CuIn (space group I4/m), (100) surface, 14.1 Å film by HISS → work function 4.22 eV
GaAlSe3, neutral missing aluminum atom in a sheet, 60-atom simulation cell by PBEsol (remark: doubtful: the cell isn't fully relaxed) → work function 6.00 eV
gamma-FeSi2, (110) surface plane, 5.7 Å thick by TM → work function 4.82 eV; vs experiment: FeSi2 (Cmce): work function = 4.7 eV (film, ultraviolet photoelectron spectroscopy)
Zr2TiSe3Te3 (space group Cm), nanosheet, 1 ML by r²SCAN+D3(BJ)+SOC → work function 5.05 eV
HfGe, (001) thin film, roughly 10 Å in thickness, outermost Ge sites occupied by Si by PBEsol → work function 3.69 eV
Mg6RhBi2 (space group P-62m), (10-10) surface plane, 7.0 Å thick by r²SCAN+SOC → work function 3.69 eV
La2Pd6P, (0001) film, about 11 Å thick (on the ordered crystal's own axes), with Ni for the outermost Pd by HSEsol → work function 3.86 eV
Zr4AuGaN2 (space group P-6m2), (11-20) surface plane, 8.1 Å thick by r2SCAN → work function 3.12 eV
Nb3N (space group Pnma), (001) surface plane, 8.1 Å thick by r2SCAN → work function 3.53 eV
Fe5Co6Ga (space group Immm), (001) surface, 17.9 Å film by optB86b-vdW → work function 5.15 eV
RhPt (space group R-3m), (10-11) surface plane, 7.0 Å thick by r2SCAN → work function 5.38 eV
Pd2In (space group Pnma), (010) surface, 10.4 Å film by HSE06 → work function 4.44 eV
Sn2HgBi2 (space group P-1), (001) surface plane, 17.2 Å thick by r2SCAN → work function 4.18 eV
Rh3Sn (space group Pm-3m), (111) surface plane, 4.5 Å thick by PBEsol → work function 4.73 eV
Mo2Sb3 (space group C2/m), (100) surface plane, 17.8 Å thick by r2SCAN → work function 4.94 eV
Sc5Bi (space group Cmmm), (010) surface plane, 20.9 Å thick by r²SCAN+SOC → work function 3.61 eV